MgAs2O6 (P-31m, no. 162), -2.4% uniaxial strain along [11-20]; r²SCAN; theoretical direct gap Eg,dir 4.398 eV
PbSi3Ge4 (R3m, no. 160), -2.25% biaxial strain in the (0001) plane, other dimensions held; v2-sregTM; density of states within about 0.2 eV of the Fermi energy 0.164 states/eV per atom
CuPtLa2 (Amm2, no. 38), -3.6% biaxial strain in the (100) plane; r²SCAN; density of states within about 0.2 eV of the Fermi energy 0.837 states/eV per atom; average vF 4.235 10⁵ m/s; strain-induced change in total energy 15.20 meV/atom; average in-plane stress (σxx + σyy)/2 (tensile > 0) -2.869 GPa
ramsdellite TiO2, +2.4% biaxial strain in the (100) plane; PBEsol; strain-induced change in total energy 8.891 meV/atom; average in-plane stress (σxx + σyy)/2 (tensile > 0) 5.040 GPa
CdP4 (P21/c, no. 14); r²SCAN; theoretical direct gap Eg,dir 0.808 eV [experimental value: band gap 0.91 eV]
SnNiCoMn (F-43m, no. 216), on the lattice of MnCoNiAl; PBEsol+DMFT; highest long-lived on-site d-electron moment in the paramagnetic (PM) phase 3.278 μB; max. instantaneous d moment 3.474 μB
Pb2AuNi (P-3m1, no. 164); PBEsol+DMFT; highest long-lived on-site d-electron moment in the paramagnetic (PM) phase 0.112 μB; max. instantaneous d moment 0.971 μB; m*/m_band 1.239
Ga2NiPd (P4/mmm, no. 123); r²SCAN; formation energy from the elements -0.45 eV per atom
Ti4RhPd (P4/mmm), -3% biaxial strain in the (001) plane, other dimensions held; OFR2; density of states within about 0.2 eV of the Fermi energy 0.583 states/eV per atom; strain-induced change in total energy 36.20 meV/atom; average in-plane stress (σxx + σyy)/2 (tensile > 0) -12.74 GPa
Y3Zr2TiN6 (C2/m); PBEsol; longitudinal sound speed in the polycrystalline material 8.116 km/s; aggregate shear-wave velocity VS 4.907 km/s; ΘD (elastic) 697.2 K
InNiRhSc (Imm2, no. 44); r²SCAN; density of states within about 0.4 eV of the Fermi energy 0.611 states/eV per atom
In2Ca3O6 (I4/mmm, no. 139); r²SCAN; conduction-band effective mass 0.34 mₑ
Sr3SSe2 (P-3m1, no. 164); LDA; ΘD (elastic) 294.8 K
RhScGe (P-62m, no. 189); HISS; theoretical band gap 0.00 eV
LaTiRh2Zn (I-4m2), on the lattice of LaTiPt2Zn; HSE06; density of states within about 0.2 eV of the Fermi energy 0.527 states/eV per atom
SnInSb (P3m1, no. 156); r²SCAN; theoretical band gap 0.00 eV